Computed values

When Pt4AgAu4 (space group I4/mmm) is calculated with DFT-r2SCAN, the shear modulus is 38.4 GPa, the Young's modulus is 108 GPa, the Poisson ratio is 0.41, the density is 18.9 g/cm³, the hydrostatic bulk modulus is 191 GPa and the universal anisotropy index is 1.4. When RbSmP4O12 (space group C2/c) is calculated with DFT-r2SCAN, the shear modulus is 30.1 GPa, the Young's modulus is 70.3 GPa, the Poisson ratio is 0.17, the density is 3.70 g/cm³, the hydrostatic bulk modulus is 34.1 GPa and the universal anisotropy index is 0.56. We ran DFT-r2SCAN on SrCoSn2 (space group Cmcm) and found that its shear modulus is 33.8 GPa, its Young's modulus is 83.4 GPa, its Poisson ratio is 0.24, its density is 6.71 g/cm³, its hydrostatic bulk modulus is 49.9 GPa and its universal anisotropy index is 0.63. When HgMn(SCN)4 (space group I-4) is calculated with DFT-r2SCAN, the shear modulus is 4.4 GPa, the Young's modulus is 11.3 GPa, the Poisson ratio is 0.29, the density is 2.85 g/cm³, the hydrostatic bulk modulus is 6.1 GPa and the universal anisotropy index is 3.3. When Sc2AsTe (space group P63/mmc) is calculated with DFT-r2SCAN, the shear modulus is 53.6 GPa, the Young's modulus is 131 GPa, the Poisson ratio is 0.23, the density is 5.32 g/cm³, the hydrostatic bulk modulus is 80.3 GPa and the universal anisotropy index is 0.20. When MoRu3Si2 (space group P4/mmm) is calculated with DFT-r2SCAN, the shear modulus is 139 GPa, the Young's modulus is 360 GPa, the Poisson ratio is 0.29, the density is 9.66 g/cm³, the hydrostatic bulk modulus is 291 GPa and the universal anisotropy index is 0.20. We ran r2SCAN+rVV10 on CaSb2 (space group P2_1/m) and found that its shear modulus is 22.4 GPa, its Young's modulus is 56.1 GPa, its Poisson ratio is 0.25, its density is 5.47 g/cm³, its hydrostatic bulk modulus is 36.0 GPa and its universal anisotropy index is 1.2. Experiment gives it a bulk modulus of 34.7 GPa (powder, synchrotron X-ray diffraction in a diamond anvil cell). When BaEr2Si3O10 (space group P2_1/m) is calculated with DFT-r2SCAN, the shear modulus is 46.4 GPa, the Young's modulus is 121 GPa, the Poisson ratio is 0.31, the density is 5.57 g/cm³, the hydrostatic bulk modulus is 104 GPa and the universal anisotropy index is 1.5. We ran DFT-r2SCAN on Zr4Ru3Pd (space group Pmmm) and found that its shear modulus is 48.7 GPa, its Young's modulus is 134 GPa, its Poisson ratio is 0.38, its density is 9.13 g/cm³, its hydrostatic bulk modulus is 179 GPa and its universal anisotropy index is 2.1. We ran DFT-r2SCAN on Ba2Ga2Al (space group C2/m) and found that its shear modulus is 18.7 GPa, its Young's modulus is 46.5 GPa, its Poisson ratio is 0.25, its density is 4.92 g/cm³, its hydrostatic bulk modulus is 30.1 GPa and its universal anisotropy index is 1.4. We ran DFT-r2SCAN on Sr2AgF8 (space group Immm) and found that its shear modulus is 29.0 GPa, its Young's modulus is 75.0 GPa, its Poisson ratio is 0.30, its density is 4.98 g/cm³, its hydrostatic bulk modulus is 60.5 GPa and its universal anisotropy index is 0.84. When La2AgAuGe2 (space group P3m1) is calculated with DFT-r2SCAN, the shear modulus is 42.5 GPa, the Young's modulus is 108 GPa, the Poisson ratio is 0.28, the density is 8.40 g/cm³, the hydrostatic bulk modulus is 76.8 GPa and the universal anisotropy index is 0.33. When Y8RhZn2 (space group C2/m) is calculated with DFT-r2SCAN, the shear modulus is 19.6 GPa, the Young's modulus is 52.4 GPa, the Poisson ratio is 0.34, the density is 5.34 g/cm³, the hydrostatic bulk modulus is 53.2 GPa and the universal anisotropy index is 3.7. When Sr4Pt3Au (space group Pmm2) is calculated with DFT-r2SCAN, the shear modulus is 24.7 GPa, the Young's modulus is 64.4 GPa, the Poisson ratio is 0.30, the density is 8.70 g/cm³, the hydrostatic bulk modulus is 53.3 GPa and the universal anisotropy index is 0.29. When PtAg4Au3 (space group C2/m) is calculated with DFT-r2SCAN, the shear modulus is 30.4 GPa, the Young's modulus is 84.9 GPa, the Poisson ratio is 0.40, the density is 14.8 g/cm³, the hydrostatic bulk modulus is 139 GPa and the universal anisotropy index is 0.75. We ran DFT-r2SCAN on Ba2AgGa7 (space group P-4m2) and found that its shear modulus is 30.8 GPa, its Young's modulus is 77.6 GPa, its Poisson ratio is 0.26, its density is 6.40 g/cm³, its hydrostatic bulk modulus is 53.8 GPa and its universal anisotropy index is 0.23. When Ti2NbSn (space group Cmcm) is calculated with DFT-r2SCAN, the shear modulus is 60.8 GPa, the Young's modulus is 159 GPa, the Poisson ratio is 0.31, the density is 7.09 g/cm³, the hydrostatic bulk modulus is 137 GPa and the universal anisotropy index is 0.17. We ran r2SCAN+rVV10 on BiAuS2 (space group Cm) and found that its shear modulus is 12.4 GPa, its Young's modulus is 32.6 GPa, its Poisson ratio is 0.31, its density is 8.03 g/cm³, its hydrostatic bulk modulus is 25.8 GPa and its universal anisotropy index is 2.8. When SrCo3(P2O7)2 (space group P2_1/c) is calculated with r2SCAN+U, the shear modulus is 49.4 GPa, the Young's modulus is 127 GPa, the Poisson ratio is 0.28, the density is 3.97 g/cm³, the hydrostatic bulk modulus is 96.2 GPa and the universal anisotropy index is 0.23. When Sr2RhRuO8 (space group P1) is calculated with DFT-r2SCAN, the shear modulus is 30.6 GPa, the Young's modulus is 78.8 GPa, the Poisson ratio is 0.29, the density is 4.84 g/cm³, the hydrostatic bulk modulus is 58.1 GPa and the universal anisotropy index is 1.3. We ran DFT-r2SCAN on La4Ni3C5 (space group C2/m) and found that its shear modulus is 35.9 GPa, its Young's modulus is 95.5 GPa, its Poisson ratio is 0.33, its density is 6.51 g/cm³, its hydrostatic bulk modulus is 90.9 GPa and its universal anisotropy index is 1.7. We ran DFT-r2SCAN on Ca3W3N5 (space group P-1) and found that its shear modulus is 51.2 GPa, its Young's modulus is 134 GPa, its Poisson ratio is 0.31, its density is 7.50 g/cm³, its hydrostatic bulk modulus is 114 GPa and its universal anisotropy index is 0.60. We ran DFT-r2SCAN on Ti2Mn2Ir2ZnAl (space group P-4m2) and found that its shear modulus is 59.0 GPa, its Young's modulus is 158 GPa, its Poisson ratio is 0.34, its density is 9.88 g/cm³, its hydrostatic bulk modulus is 165 GPa and its universal anisotropy index is 5.4. When Ca2CuSn6 (space group Amm2) is calculated with DFT-r2SCAN, the shear modulus is 29.2 GPa, the Young's modulus is 72.8 GPa, the Poisson ratio is 0.25, the density is 5.97 g/cm³, the hydrostatic bulk modulus is 47.7 GPa and the universal anisotropy index is 0.20. We ran DFT-r2SCAN on Sc2SnP (space group Cmcm) and found that its shear modulus is 49.9 GPa, its Young's modulus is 125 GPa, its Poisson ratio is 0.25, its density is 4.63 g/cm³, its hydrostatic bulk modulus is 84.4 GPa and its universal anisotropy index is 0.64. When LaMgPt2Ge2 (space group P-3m1) is calculated with DFT-r2SCAN, the shear modulus is 43.7 GPa, the Young's modulus is 117 GPa, the Poisson ratio is 0.33, the density is 9.91 g/cm³, the hydrostatic bulk modulus is 112 GPa and the universal anisotropy index is 0.72. We ran r2SCAN+rVV10 on Ba3Sr2Au4Zn2 (space group P-3m1) and found that its shear modulus is 9.2 GPa, its Young's modulus is 25.2 GPa, its Poisson ratio is 0.36, its density is 6.98 g/cm³, its hydrostatic bulk modulus is 29.1 GPa and its universal anisotropy index is 0.78. When Sr2Zn3Al2 (space group C2/m) is calculated with DFT-r2SCAN, the shear modulus is 25.0 GPa, the Young's modulus is 63.5 GPa, the Poisson ratio is 0.27, the density is 4.41 g/cm³, the hydrostatic bulk modulus is 45.6 GPa and the universal anisotropy index is 1.3. We ran DFT-r2SCAN on Pd2Pt3Zn3 (space group Immm) and found that its shear modulus is 56.5 GPa, its Young's modulus is 154 GPa, its Poisson ratio is 0.37, its density is 14.3 g/cm³, its hydrostatic bulk modulus is 190 GPa and its universal anisotropy index is 1.1. When Ca5Au4Ge (space group P4/mmm) is calculated with DFT-r2SCAN, the shear modulus is 24.6 GPa, the Young's modulus is 64.2 GPa, the Poisson ratio is 0.30, the density is 7.49 g/cm³, the hydrostatic bulk modulus is 54.6 GPa and the universal anisotropy index is 0.15. We ran r2SCAN+rVV10 on Ta10SeS3 (space group P4mm) and found that its shear modulus is 58.6 GPa, its Young's modulus is 149 GPa, its Poisson ratio is 0.27, its density is 13.5 g/cm³, its hydrostatic bulk modulus is 91.1 GPa and its universal anisotropy index is 1.6. We ran DFT-r2SCAN on Li4Be3(PO4)3I (space group P-43n) and found that its shear modulus is 46.4 GPa, its Young's modulus is 115 GPa, its Poisson ratio is 0.24, its density is 2.86 g/cm³, its hydrostatic bulk modulus is 74.3 GPa and its universal anisotropy index is 0.16.